DFT results

| compound | symmetry | case | functional | cell volume per atom [Å^3/atom] | observed |
|---|---|---|---|---|---|
| PtIr2Cu3 | P-6m2, no. 187 | - | optB88-vdW | 14 | - |
| MgZr3 | Pmm2, no. 25 | - | PET-OMat-S (machine-learned potential) | 23 | - |
| Zr6Cr3Ir2Pt | Cmmm | - | SevenNet-0 (machine-learned potential) | 17 | - |
| Si3C2 | Cm, no. 8 | - | r²SCAN | 12 | - |
| Hf2TiPt9 | P-3m1, no. 164 | -1.5% biaxial strain parallel to (0001) | PET-OMAD-S (machine-learned potential) | 15 | - |
| HfIr2B2 | I4/mmm, no. 139 | - | MACE-MPA-0 (machine-learned potential) | 12 | - |
| TiAl4 | R-3m | - | HSE | 17 | - |
| NaYIn2Cl6 | R3, no. 146 | - | rev-vdW-DF2 | 29 | - |
| Cd3ZnSe4 | R3m | - | Stillinger-Weber (force field) | 26 | - |
| ScRhH6 | R-3m, no. 166 | - | PET-OMat-S (machine-learned potential) | 7 | - |
| Ni3CuAl2 | P4/mmm, no. 123 | - | HSEsol+SOC | 11 | - |
| ZrAgGa | F-43m, no. 216 | - | GGA-PBEsol | 20 | - |
| La3GaO | Pm-3m | - | r²SCAN | 25 | - |
| Ba2SrLa3Ca6 | I4mm | +3% biaxial strain in the (110) plane | HSE | 49 | - |
| LaAgMgCd4 | P4/mmm, no. 123 | - | GGA-PBEsol | 24 | - |
| NbWMo3 | Cmcm, no. 63 | - | HSE | 16 | - |
| Pt8Ag | I4/mmm, no. 139 | - | HSE | 15 | - |
| InB4P4Sb | I-4, no. 82 | - | r²SCAN | 15 | - |
| full-Heusler MnNi2Al | - | - | HISS | 12 | - |
| BeAg2GeTe3Se | P1, no. 1 | +3% biaxial strain parallel to (001) | GGA-PBEsol | 27 | - |
| Li2Al2SeS3 | C2, no. 5 | - | mBEEF | 20 | - |
| GdSiO | C2/m | -2% uniaxial strain along [11-20] | HSE | 18 | - |
| AlB2-type MgB2 | P6/mmm | -1.5% uniaxial strain along [11-20] | LDA | 9 | unstrained MgB2 (P6/mmm): volume = 9.68 Å³/atom (diffraction) |
| CdAgBi | P63mc, no. 186 | - | mBEEF | 25 | - |
| AuGeAs | P3m1, no. 156 | - | r²SCAN+rVV10 | 19 | - |
| NiIn2 | Fm-3m, no. 225 | - | PET-OMAD-S (machine-learned potential) | 19 | - |
| Cu5Ga | Cmmm, no. 65 | +1% biaxial strain parallel to (001) | HSE | 12 | - |
| KNa2Au3SbAs | R3m, no. 160 | - | HSE | 26 | - |
| SrZnSn | P63/mmc, no. 194 | - | optB88-vdW | 28 | - |
| L10 PtMn | - | under uniaxial strain of +0.8% in the [001] direction | r²SCAN+rVV10 | 15 | unstrained PtMn (P4/mmm): volume = 13.79 Å³/atom (diffraction) |
| CdZn3Te4 | P-4m2, no. 115 | -1.6% biaxial strain parallel to (001) | Stillinger-Weber (force field) | 29 | - |
| ScBiS3 | R3c, no. 161 | under uniaxial strain of -1.6% in the [1-100] direction | r²SCANh | 24 | - |